Calculated properties

A neutral Ga vacancy (next to 1 Ga, 2 S and 1 Se) in a sheet of Ga2SeS (32-atom cell) was studied in HISS, where its calculated maximum gap around the Fermi energy equals 2.602 eV, its net spin magnetisation per cell equals 1 Bohr magnetons and its largest atomic spin magnetic moment equals 0.374 Bohr magnetons.
Within optB88-vdW, a neutral Se-on-S antisite defect (Se_S) (site 2 of 2) in monoclinic Cd5S2Se4Zn in Cm (supercell of 36 atoms) is found to have a calculated maximum gap around the Fermi energy of 0.651 eV and a calculated HOMO-LUMO energy gap ΔE_HL of 0.651 eV.
A neutral Ga vacancy in BiGaO3 in P21/c (40-atom cell) was studied in hybrid DFT (HSE06), where its calculated maximum gap around the Fermi energy equals 1.696 eV, its calculated HOMO-LUMO energy gap ΔE_HL equals 0.890 eV, its net spin magnetisation per cell equals 1 Bohr magnetons and its largest atomic spin magnetic moment equals 0.216 Bohr magnetons.
Within hybrid DFT (HSE06), a neutral Cu-on-Zr antisite defect (Cu_Zr) in orthorhombic Cu2MnZrS4 (copper manganese zirconium sulfide) in Fmm2 (supercell of 32 atoms) (remark: doubtful: the run may have ended in a false, metastable or unconverged electronic or spin state) is found to have a calculated maximum gap around the Fermi energy of 1.331 eV and a net spin magnetisation per cell of 0.000 Bohr magnetons.
A neutral S monovacancy (V_S) (site 6 of 7) in monoclinic S7SeSn3Zr in Pm (supercell of 36 atoms) was studied in rVV10, where its calculated maximum gap around the Fermi energy equals 0.567 eV and its calculated HOMO-LUMO energy gap ΔE_HL equals 0.567 eV.
Within hybrid DFT (HSE06), a neutral Se interstitial (Se_i) in triclinic Ac2MnO2Se2 in P-1 (supercell of 28 atoms) is found to have a calculated maximum gap around the Fermi energy of 2.743 eV, a calculated HOMO-LUMO energy gap ΔE_HL of 2.743 eV, a net spin magnetisation per cell of 0.000 Bohr magnetons and a largest atomic spin magnetic moment of 4.242 Bohr magnetons.
Within hybrid DFT (HSE06), Sn11PbSi2O16 in Pmm2 is found to have a calculated maximum gap around the Fermi energy of 2.120 eV and a calculated HOMO-LUMO energy gap ΔE_HL of 2.120 eV.
Within hybrid DFT (HSE06), a Be-for-Al substitution (Be_Al) in delafossite copper aluminum dioxide in R-3m (1/7 substitution) is found to have a calculated maximum gap around the Fermi energy of 2.761 eV, a calculated HOMO-LUMO energy gap ΔE_HL of 0.000 eV, a net spin magnetisation per cell of 1 Bohr magnetons and a largest atomic spin magnetic moment of 0.180 Bohr magnetons.
Within DD-PBE0, monoclinic LaP2S7Tl2 in C2/m is found to have a calculated maximum gap around the Fermi energy of 3.410 eV and a calculated HOMO-LUMO energy gap ΔE_HL of 3.410 eV.
CoVO4 in Cmcm was studied in GW (G0W0 from HSE06), where its calculated maximum gap around the Fermi energy equals 3.465 eV and its calculated HOMO-LUMO energy gap ΔE_HL equals 3.465 eV.
A Fe-for-Ni substitution (Fe_Ni) in monoclinic Ni2Mn3O8 (nickel manganese oxide) in C2/m (1/8 substitution) was studied in hybrid DFT (HSE06), where its calculated maximum gap around the Fermi energy equals 1.539 eV, its calculated HOMO-LUMO energy gap ΔE_HL equals 1.266 eV, its net spin magnetisation per cell equals 18 Bohr magnetons and its largest atomic spin magnetic moment equals 3.564 Bohr magnetons.
Within hybrid DFT (HSE06), hexagonal LiBa2CuP2 (lithium barium copper phosphide) in P-6m2 is found to have a calculated maximum gap around the Fermi energy of 1.025 eV and a calculated HOMO-LUMO energy gap ΔE_HL of 1.025 eV.
Within hybrid DFT (HSE06), Cu substituting for Cd (next to 4 Se) in Cd4HgS3Se2 in Cm (1 in 12) is found to have a calculated maximum gap around the Fermi energy of 0.902 eV and a calculated HOMO-LUMO energy gap ΔE_HL of 0.000 eV.
Within HISS, monoclinic GeNa2PbSe4 in Cm is found to have a calculated maximum gap around the Fermi energy of 2.481 eV and a calculated HOMO-LUMO energy gap ΔE_HL of 2.481 eV.
Within hybrid DFT (HSE06), a two-dimensional (2D) nanosheet of TaWReS6 (tantalum tungsten rhenium sulfide) is found to have a calculated maximum gap around the Fermi energy of 1.929 eV and a calculated HOMO-LUMO energy gap ΔE_HL of 1.929 eV.
Within DD-RSH-CAM, a F-for-O substitution (F_O) (2-fold site) in tetragonal As2HfMnO8 in I-4m2 (1/24 substitution) (remark: not the ground state) is found to have a calculated maximum gap around the Fermi energy of 3.177 eV, a calculated HOMO-LUMO energy gap ΔE_HL of 3.177 eV, a net spin magnetisation per cell of 16 Bohr magnetons and a largest atomic spin magnetic moment of 4.587 Bohr magnetons.
Neutral interstitial Cu (Cu_i) in tetragonal CaRuO4 (calcium ruthenium oxide) in I4_1 (supercell of 24 atoms) was studied in revM06, where its calculated maximum gap around the Fermi energy equals 3.219 eV, its calculated HOMO-LUMO energy gap ΔE_HL equals 3.219 eV, its net spin magnetisation per cell equals 1 Bohr magnetons and its largest atomic spin magnetic moment equals 1.345 Bohr magnetons.
Within hybrid DFT (HSE06), a neutral Ga-on-Sb antisite defect (Ga_Sb) in tetragonal ordered GaAs0.8Sb0.2 in I-4 (supercell of 40 atoms) is found to have a calculated maximum gap around the Fermi energy of 0.900 eV and a calculated HOMO-LUMO energy gap ΔE_HL of 0.000 eV.
Within hybrid DFT (HSE06), a neutral Cs vacancy in Cs2LuAgBr6 in Fm-3m (30-atom cell) is found to have a calculated maximum gap around the Fermi energy of 4.014 eV, a calculated HOMO-LUMO energy gap ΔE_HL of 0.000 eV, a net spin magnetisation per cell of 1 Bohr magnetons and a largest atomic spin magnetic moment of 0.080 Bohr magnetons.
A Se-for-S substitution (Se_S) in monoclinic Ag2HgS2SnTe2 in C2 (1/8 substitution) was studied in LC-ωPBE, where its calculated maximum gap around the Fermi energy equals 5.031 eV and its calculated HOMO-LUMO energy gap ΔE_HL equals 5.031 eV.
Within hybrid DFT (HSE06), a neutral Ga-on-Te antisite defect (Ga_Te) in triclinic GaInSe3TeZn in P1 (supercell of 35 atoms) (remark: doubtful) is found to have a calculated maximum gap around the Fermi energy of 0.793 eV.
Within hybrid DFT (HSE06), Se substituting for S (3-fold site) in CoS2Cl2 in C2/m (1 in 12) is found to have a calculated maximum gap around the Fermi energy of 1.407 eV and a calculated HOMO-LUMO energy gap ΔE_HL of 1.407 eV.
Within DFT (PBEsol), an As-for-Se substitution (As_Se) in tetragonal AgAlGeSe4 in I-4 (1/20 substitution) (remark: doubtful) is found to have a calculated maximum gap around the Fermi energy of 0.795 eV. In the lab, undoped AgAlGeSe4 (phase not stated) shows an optical gap of 2.02 eV (298 K).
triclinic Al3AsInSb3 in P1 was studied in r²SCANh, where its calculated maximum gap around the Fermi energy equals 1.125 eV and its calculated HOMO-LUMO energy gap ΔE_HL equals 1.125 eV.
tetragonal zinc cobaltite in I4_1/amd was studied in hybrid DFT (HSE06), where its calculated maximum gap around the Fermi energy equals 3.992 eV and its calculated HOMO-LUMO energy gap ΔE_HL equals 3.992 eV. In the lab, ZnCo2O4 (Fd-3m) shows a band gap of 1.3 eV (film, x-ray photoemission and absorption with optical spectroscopy).
Within hybrid DFT (HSE06), Na substituting for K in KAgCl3 in C2/c (1 in 6) is found to have a calculated maximum gap around the Fermi energy of 3.244 eV and a calculated HOMO-LUMO energy gap ΔE_HL of 0.000 eV.
Within HSE06@PBE, a neutral Se interstitial (Se_i) in monoclinic SSe2Te3Zn6 in Pm (supercell of 24 atoms) is found to have a calculated maximum gap around the Fermi energy of 2.032 eV and a calculated HOMO-LUMO energy gap ΔE_HL of 2.032 eV.
tetragonal BaFGaO4Sr2 in I4/mcm was studied in hybrid DFT (HSE06), where its calculated maximum gap around the Fermi energy equals 5.751 eV and its calculated HOMO-LUMO energy gap ΔE_HL equals 5.751 eV.
Within DFT (r2SCAN), a Ti-for-Nb substitution (Ti_Nb) in rhombohedral Ba2LaNbO6 (barium lanthanum niobium oxide) in R-3 (1/4 substitution) is found to have a calculated maximum gap around the Fermi energy of 3.516 eV and a calculated HOMO-LUMO energy gap ΔE_HL of 0.000 eV.
A Gd-for-La substitution (Gd_La) in fergusonite lanthanum orthoniobate (1/4 substitution) was studied in EV93, where its calculated maximum gap around the Fermi energy equals 3.572 eV and its calculated HOMO-LUMO energy gap ΔE_HL equals 3.572 eV. In the lab, undoped LaNbO4 (monoclinic fergusonite, C2/c) shows a band gap of 4.35 eV (powder, UV-vis diffuse reflectance).
3R-copper(I) gallium oxide was studied in LDA+U, where its calculated maximum gap around the Fermi energy equals 1.257 eV and its calculated HOMO-LUMO energy gap ΔE_HL equals 1.257 eV. When it is measured, the band gap is 2.55 eV (powder, optical absorption).
Ba3ZrFe2O9 in P-3m1 was studied in HISS, where its calculated maximum gap around the Fermi energy equals 0.639 eV, its calculated HOMO-LUMO energy gap ΔE_HL equals 0.000 eV and its largest atomic spin magnetic moment equals 3.844 Bohr magnetons.